Computed values

Compound & Symmetry & Case & Theory & Remark & Result & lab value \\
\hline
silver hydrogen difluoride & R$\bar{3}$m, no. 166 & - & DFT-PBEsol & doubtful & hole effective mass (harmonic mean over directions) 5.124 m0; isotropic aggregate V$_S$ 0.821 km/s; Debye temperature Θ$_D$ from the average sound velocity 116.3 K & - \\
MgHgS2 & P-4m2 & - & PBE+D3 & - & heat of formation -0.9 eV per atom & - \\
cubic trilithium bismuthide & - & - & GW (G0W0 from LDA) & - & calculated direct band gap 1.848 eV & - \\
Pb$_2$SnSe$_2$Te & I4/mmm, no. 139 & - & PET-MAD-S 1.6 (machine-learned potential) & - & bulk modulus B$_0$ 44 GPa & - \\
rock-salt RbCl & Fm-3m & - & DFT-PBE & - & bulk modulus B$_0$ 14 GPa & bulk modulus 15.6 GPa (rocksalt, 293 K) \\
ordered Ga$_{0.5}$Al$_{0.5}$N & P3m1, no. 156 & biaxially strained by +2.4% in the (0001) plane & PBEsol on HSE06 bands + spin-orbit coupling & - & one-third of the trace of the electron mobility tensor at room temperature 1055 cm²/(V s); mean μ$_e$ in the strained plane at room temperature 1195 cm²/(V s); electron mobility perpendicular to the strained plane at room temperature 773.2 cm²/(V s); p-type carrier mobility at room temperature (orientational average) 81.98 cm²/(V s); hole mobility at room temperature averaged over directions in the strained plane 39.83 cm²/(V s); p-type carrier mobility at room temperature, perpendicular to the plane of applied strain 166.3 cm²/(V s) & Ga0.5Al0.5N (alloy, P63mc): electron mobility 33.6 cm²/(V s) (film, doped, 1.4e+18 carriers per cm³, 295 K, Hall mobility, van der Pauw Hall effect); Ga0.5Al0.5N (alloy, wurtzite, P63mc): hole mobility 2.7 cm²/(V s) (film, 2.2e+17 carriers per cm³, p-type, Mg-doped, on AlN/sapphire template) \\
zinc-blende ZnS & F-43m & at 10 GPa & DFT-PBE & - & calculated direct band gap 2.515 eV & ZnS (cubic, F-43m) at ambient pressure: band gap 3.8 eV (single crystal) \\
LiF & Fm-3m & - & GW (G0W0 from PBEsol) & - & calculated band gap 13.6 eV & band gap 13.7 eV (single crystal, direct) \\
dilithium oxide & Fm$\bar{3}$m, no. 225 & under an applied pressure of 2 GPa & DFT (LDA) & - & calculated band gap 5.0 eV & Li2O (Fm-3m) at ambient pressure: band gap 8.0 eV (single crystal) \\
LaNi$_2$Si$_2$ & I4/mmm, no. 139 & - & DFT-PBEsol & - & second-order elastic constant C$_{33}$ 183.9 GPa; second-order elastic constant C$_{44}$ 71.29 GPa; Poisson's ratio (Voigt–Reuss–Hill average) 0.295; speed of sound (longitudinal, polycrystalline) 5.748 km/s; isotropic aggregate V$_S$ 3.101 km/s; Debye temperature Θ$_D$ from the average sound velocity 410.0 K & - \\
NiCuAl & I4mm, no. 107 & - & DFT-PBEsol & - & volume 12 Å³/atom & - \\
ZrGeC$_2$ & R3m, no. 160 & - & DFT-PBEsol & - & calculated band gap 1.1 eV & - \\
ordered Ge$_{0.25}$Si$_{0.75}$ & P$\bar{4}$m2, no. 115 & biaxially strained by +2.4% in the (110) plane & GFN1-xTB (tight binding) & - & strain energy per atom 9.643 meV/atom; average in-plane stress (tensile positive) 2.758 GPa & - \\
PbF2 & Fm-3m & at 20 GPa & PBE0@PBE & - & calculated band gap 6.1 eV & PbF2 (Fm-3m) at ambient pressure: band gap 5.84 eV (298 K, reflectance) \\
metallic silver & Fm$\bar{3}$m, no. 225 & - & DFT (LDA) & - & density of states within about 0.4 eV of the Fermi energy 0.280 states/eV per atom & - \\
Ta$_3$WC$_2$ & P3m1, no. 156 & - & DFT-PBEsol & - & electron-phonon resistivity at 300 K 16 μΩ-cm & - \\
GaAl$_2$PN$_2$ & P3m1, no. 156 & - & PET-OMAD-S (machine-learned potential) & - & volume 14 Å³/atom & - \\
trimagnesium diphosphide & P$\bar{3}$m1, no. 164 & - & DFT-PBEsol & - & second-order elastic constant C$_{13}$ 33.22 GPa; second-order elastic constant C$_{33}$ 104.0 GPa; second-order elastic constant C$_{44}$ 33.14 GPa; Poisson's ratio (Voigt–Reuss–Hill average) 0.297; speed of sound (longitudinal, polycrystalline) 6.696 km/s; isotropic aggregate V$_S$ 3.596 km/s & - \\
In2GaN3 & P-3m1 & - & DFT-PBEsol & - & polycrystalline shear modulus in the Voigt-Reuss-Hill approximation 94.74 GPa; Hill-averaged Young's modulus 244.0 GPa; second-order elastic constant C$_{11}$ 322.6 GPa; second-order elastic constant C$_{12}$ 151.7 GPa; second-order elastic constant C$_{13}$ 96.77 GPa & - \\
GaBP$_2$ & P$\bar{4}$m2, no. 115 & - & PET-OMAD-S (machine-learned potential) & - & bulk modulus B$_0$ 115 GPa & - \\
zinc-blende Sn$_{0.5}$Ge$_{0.5}$ & - & (001) in-plane biaxial strain of +1.6%, no out-of-plane cell relaxation & DFT-PBEsol & - & density of states within about 0.2 eV of the Fermi energy 0.060 states/eV per atom; strain energy per atom 4.584 meV/atom; average in-plane stress (tensile positive) 1.640 GPa & - \\
Sn$_2$Co & I4/mcm, no. 140 & - & DFT-PBEsol & - & ρ$_{ph}$(300 K) in the ab plane 11.03 μΩ-cm; 300 K lattice-scattering resistivity along c 23.62 μΩ-cm; dimensionless electron–phonon coupling λ$_{el}$-ph 0.244; conduction-electron mean free path at room temperature 11.33 nm & - \\
cubic BaF2 & Fm-3m & at 4 GPa & DFT-PBEsol & without LO-TO splitting & highest-frequency Γ mode without LO–TO splitting 268 cm-1 & BaF2 (fluorite, Fm-3m) at ambient pressure: highest zone-centre phonon 240.9 cm⁻¹ (single crystal, 300 K, Raman spectroscopy) \\
AlB$_3$N$_4$ & P$\bar{4}$3m, no. 215 & - & DFT-HSE06 & - & calculated band gap 4.9 eV & - \\